crystal & space group & system & functional & remark & result & measured \\
\hline
CoNiAl$_{2}$ intermetallic & P4/mmm, #123 & (110)-oriented surface, d$_{slab}$ = 8.0 Å & GGA-PBEsol & doubtful & density of states N(E) averaged over approximately E$_{F}$ ± 0.2 eV 0.623 states/eV per atom & - \\
tetragonal strontium disilicide & - & (110)-oriented surface, d$_{slab}$ = 7.8 Å & GGA-PBEsol & - & E$_{vac}$ − E$_{F}$ 3.39 eV & - \\
magnesium silicon nitride & P3m1, #156 & (11$\bar{2}$0)-oriented surface, d$_{slab}$ = 4.7 Å & PBE0@PBE & - & calculated E$_{gap}$ 3.52 eV & bulk MgSiN2 (Pna21): band gap 5.6 eV (X-ray emission and absorption) \\
Cu$_{4}$Al$_{3}$ intermetallic & R$\bar{3}$m, #166 & (11$\bar{2}$0)-oriented surface, d$_{slab}$ = 6.7 Å & MACE-MPA-0 (machine-learned potential) & - & surface energy γ 1.11 J/m2 & - \\
magnesium tin oxide (MgSn$_{3}$O$_{4}$) & - & 2D sheet & GGA-PBE & doubtful & E$_{vac}$ − E$_{VBM}$ 5.36 eV & - \\
CdHgBe2S4 & P3m1 & (11-20) surface, 5.6 Å film & GGA-PBEsol & - & E$_{vac}$ − E$_{CBM}$ 3.96 eV & - \\
ScInN2 & C2 & - & GGA-PBE & - & calculated widest DOS gap near the Fermi level E$_{F}$ 1.695 eV; calculated gap between the highest occupied and lowest unoccupied levels 1.695 eV & - \\
calcium gallium aluminum antimonide (Ca$_{3}$GaAl$_{2}$Sb) & Imm2, #44 & (100)-oriented surface, d$_{slab}$ = 4.3 Å & LDA & - & calculated E$_{gap}$ 0.00 eV & - \\
NbZr3O8 & Pmm2 & neutral O vacancy (site 2 of 6), 24-atom cell, from the pure elements & rVV10 & doubtful: it includes the strain energy of another functional's geometry & E$_{form}$ 6.05 eV & - \\
chalcopyrite-type ZGP & - & (110)-oriented surface, d$_{slab}$ = 5.8 Å & HSE06@PBE & - & calculated E$_{gap}$ 0.91 eV & bulk ZnGeP2 (chalcopyrite, I-42d): band gap 2.2 eV (298 K) \\
HfGeZrTiO8 & P2 & - & SevenNet-l3i5 (machine-learned potential) & - & G$_{VRH}$ 44.54 GPa; E$_{VRH}$ 123.2 GPa; maximum zone-centre phonon frequency ω$_{max}$ of the modelled cell 796.0 1/cm; E$_{mix}$ (ref. Hf$_{2}$ZrTiO$_{8}$ and Ge$_{2}$ZrTiO$_{8}$, both C222) -1.176 meV per atom; Voigt-Reuss-Hill Poisson ratio ν$_{VRH}$ 0.384; v$_{L}$ (polycrystal) 6.505 km/s & - \\
hafnium titanium germanide (HfTiGe$_{2}$) & Amm2, #38 & (010)-oriented surface, d$_{slab}$ = 7.6 Å & LDA & - & E$_{vac}$ − E$_{F}$ 4.12 eV & - \\
yttrium scandium nitride (YScN$_{2}$) & C2/m, #12 & (010)-oriented surface, d$_{slab}$ = 8.3 Å & LDA & doubtful: it includes the strain energy of another functional's geometry & surface energy γ 2.80 J/m2 & - \\
PtPdSe$_{2}$S$_{2}$ & Pc, #7 & - & rev-vdW-DF2 & - & enthalpy of formation -0.30 eV/atom & - \\
Ge$_{5}$C & P3m1, #156 & neutral vacant C site, 24-atom supercell, C-rich conditions & PET-OMAD-S (machine-learned potential) & - & E$_{form}$ -1.70 eV & - \\
hafnium dioxide & P4$_{2}$/nmc, #137 & (100)-oriented surface, d$_{slab}$ = 7.1 Å & HSE03 & - & E$_{vac}$ − E$_{VBM}$ 6.60 eV & - \\
indium gallium nitride (In$_{2}$GaN$_{3}$) & P3m1, #156 & neutral vacant N site (site 3 of 6), relative to the pure elements, supercell of 36 atoms & GGA-PBE & - & E$_{form}$ 2.02 eV & - \\
vanadium mononitride & F$\bar{4}$3m, #216 & (110)-oriented surface, d$_{slab}$ = 4.6 Å & GGA-PBE & - & density of states N(E) averaged over approximately E$_{F}$ ± 0.2 eV 0.842 states/eV per atom & - \\
Ag$_{4}$SeTe & Pc, #7 & (010)-oriented surface, d$_{slab}$ = 8.7 Å & r²SCAN & - & E$_{vac}$ − E$_{VBM}$ 4.99 eV & - \\
cadmium magnesium oxide (CdMg$_{4}$O$_{5}$) & Cm, #8 & - & GGA-PBE & - & mass density 3.683 g/cm3; mean nearest-neighbor separation 2.013 Å; lattice parameter a 11.07 Å; lattice parameter b 3.322 Å; cell parameter along the c axis 8.182 Å; angle between the a and c axes of the conventional cell 119.7 deg & - \\
W$_{2}$S$_{2}$SeTe & P3m1, #156 & W-site Mo (next to 3 S and 3 Te), on 1 of 8 sublattice sites & r2SCAN+D3(BJ) & - & calculated widest DOS gap near the Fermi level E$_{F}$ 0.672 eV; calculated gap between the highest occupied and lowest unoccupied levels 0.672 eV & - \\
Sr$_{2}$CN$_{2}$Cl$_{2}$ & C2/m, #12 & (010)-oriented surface, d$_{slab}$ = 10.6 Å & revPBE+D3(BJ) & - & E$_{vac}$ − E$_{VBM}$ 4.56 eV & - \\
FeCo2Pt & Pmmm & (110) surface, 6.3 Å film & GGA-PBEsol & - & surface energy γ 2.18 J/m2 & - \\
WMoS$_{2}$Se$_{2}$ & Pm, #6 & Mo-site Re (site 2 of 2), 12.5% Re doping & rVV10 & - & calculated widest DOS gap near the Fermi level E$_{F}$ 0.684 eV; calculated gap between the highest occupied and lowest unoccupied levels 0.000 eV & WMoS2Se2 (alloy, P63/mmc): optical gap 1.74 eV (nanostructure, UV-Vis absorbance) \\
stannic oxide & P3$_{2}$21, #154 & (0001)-oriented surface, d$_{slab}$ = 10.6 Å & PET-OMat-S+D3(BJ) (machine-learned potential) & - & surface energy γ 0.87 J/m2 & - \\
In$_{3}$GaSbP$_{3}$ & R3m, #160 & Ga-site Cd, on 1 of 4 sublattice sites & MACE-MPA-0 (machine-learned potential) & - & energy of substitution 0.35 eV & - \\
YbZrSi2 & Amm2 & (010) surface, 4.1 Å film & GGA-PBE & - & E$_{vac}$ − E$_{F}$ 3.56 eV & - \\
rock-salt CsCl & Fm-3m & (001) surface, 10.3 Å film & PBE+D3(BJ) & - & E$_{vac}$ − E$_{CBM}$ 1.00 eV & - \\
face-centered cubic ruthenium metal & - & neutral interstitial Ru, 27 atoms per supercell & GGA-PBEsol & - & density of states N(E) averaged over approximately E$_{F}$ ± 0.4 eV 0.947 states/eV per atom & - \\
beta-trisilicon tetranitride & - & (0001)-oriented surface, d$_{slab}$ = 7.3 Å & PBEsol+D3(BJ) & - & E$_{vac}$ − E$_{VBM}$ 5.83 eV & - \\
hafnium cobalt nickel silicide (Hf$_{2}$CoNi$_{3}$Si$_{4}$) & Cm, #8 & (010)-oriented surface, d$_{slab}$ = 3.7 Å & r²SCAN & doubtful: it includes the strain energy of another functional's geometry & surface energy γ 2.25 J/m2 & - \\
Na3LiS4 & P-6m2 & - & GGA-PBE & - & electron effective mass 0.43 m0 & - \\